DFT results

crystal & symmetry & case & method & remark & result & measured \\
\hline
francium copper silver antimonide Fr3Cu2AgSb2 & #12 & - & DFT (r2SCAN) & - & average volume per atom 37.7 Å^3/atom & - \\
intermetallic Mn2Fe2Ni3 & #107 & point defect Cu_Ni (next to 4 Mn and 8 Ni), with 16.7% copper & DFT (r2SCAN) & doubtful: it relaxed to a cell whose proportions differ from the given one's by over 8% & DOS within ~0.4 eV of E_F 0.686 states/eV per atom; spin polarization near the Fermi level -58.86 %; total spin moment m_s of the cell 30.21 μ_B; maximum local spin moment 3.682 μ_B & - \\
intermetallic Ti3Co5Al2 & #123 & - & DFT (PBEsol) & - & bulk modulus B_0 184 GPa & - \\
rubidium sodium gold oxide RbNa2AuO2 & #58 & (001) surface, d_slab = 10.1 Å & HISS+SOC & - & ionization potential 4.11 eV & - \\
Ir4Co & R-3m & - & DFT (PBEsol) & - & v_t (polycrystal) 3.272 km s⁻¹; Debye temperature from elastic constants 454.4 K & - \\
copper palladium bismuth selenide CuPdBiSe3 & #19 & - & DFT (PBEsol) & - & average volume per atom 21.9 Å^3/atom & volume 22.66 Å³/atom (diffraction) \\
CdSiAs2 & P-4m2 & - & DFT (r2SCAN) & - & lattice parameter a 3.955 Å; c 6.145 Å & - \\
CaScSe2 & - & (100) film, about 8 Å thick ({110} on the underlying cubic axes) & hybrid DFT (HSE06) & - & calculated band gap 0.00 eV & - \\
hafnium gallium tin nitride Hf4GaSnN2 & #187 & (11-20) surface, d_slab = 4.8 Å & hybrid DFT (HSE06) & - & DOS within ~0.2 eV of E_F 0.390 states/eV per atom & - \\
indium aluminum phosphide In2AlP3 & #6 & point defect P_i×, 24-site supercell, all Δμ = 0 relative to the elemental phases & DFT (r2SCAN) & - & ΔE_f 3.05 eV & - \\
intermetallic YPt2Cu2 & #139 & (100) surface, d_slab = 7.5 Å & HSE12s & - & workfunction 3.94 eV & - \\
La5NO2Se4 & #12 & - & SevenNet-0 (machine-learned potential) & - & heat of formation -2.45 eV/atom & - \\
FePt5 & P-62m & - & DFT (PBEsol) & - & calculated band gap 0.00 eV & - \\
InAl3PAs3 & R3m & (11-20) surface, 6.1 Å film & DFT (PBEsol) & - & ionization potential 5.36 eV & - \\
intermetallic Pd2NiAu & #123 & point defect Hg_Au, 1 of 8 replaced & DFT (r2SCAN) & doubtful: it includes the strain energy of another functional's geometry & energy of substitution -0.05 eV & - \\
Ca2Ru2O7 & Imma & Ir substituting for Ru (site 1 of 2), 1 in 8 & DFT (PBEsol) & - & lattice parameter a 7.111 Å; cell parameter along the b axis 10.04 Å; c 7.360 Å; average distance from the impurity site to the 6 nearest atoms 1.939 Å; relative change in volume per atom 0.284 % & - \\